AuGaSe2 in P-4m2, #115 / HISS / calculated band gap: 0.42 eV
Mg3NSb in Pm-3m, at 15 GPa / DD-r2SCANH / calculated band gap: 1.56 eV [lab value: Mg3NSb (Pm-3m): smallest direct gap 1.3 eV (film, 295 K, optical absorption onset)]
BeTe in R-3m, #166 / HSE12 / calculated band gap: 2.77 eV [lab value: BeTe (zinc blende, F-43m): band gap 2.8 eV (300 K, indirect, optical reflection)]
Li2Te in P6_3/mmc, #194 / HSE06 / calculated band gap: 2.80 eV